When Na2HgF4 (space group C2/m) is calculated with PBEsol, the volume is 15.0 A^3/atom. In experiments on MoAl5 (R-3c), the volume is 15.47 Å³/atom (diffraction). When MoAl5 (space group R32) is calculated with PBEsol, the volume is 15.2 A^3/atom. We ran r²SCAN on La8As2PNS3 (space group C2/m) and found that its volume is 28.0 A^3/atom. When Y4PdZn2Al (space group R-3m) is calculated with PET-OMat-S (machine-learned potential), the volume is 22.7 A^3/atom. We ran PBEsol on MgSnZn2O4 (space group Cm) and found that its volume is 12.9 A^3/atom. When Ga2Al3PAs4 (space group Imm2) is calculated with r²SCAN, the volume is 22.3 A^3/atom. When Sc2GaAlO6 (space group R-3) is calculated with PBEsol, the volume is 10.2 A^3/atom. We ran r²SCAN on InBiO2 (space group R-3m) and found that its volume is 16.8 A^3/atom.